First-principles data

quaternary Heusler CrFeCoGe [F-43m], -0.8% biaxial strain in the (001) plane; DFT (PBEsol); net magnetic moment μ: 0.8 μB per atom [experimental value: unstrained CrFeCoGe (F-43m): saturation moment per atom 0.7625 μB (polycrystal, 1.8 K, VSM)]
Y2Ni2O7 [Fd-3m]; hybrid DFT (HSE06); computed band gap E_g: 1.9 eV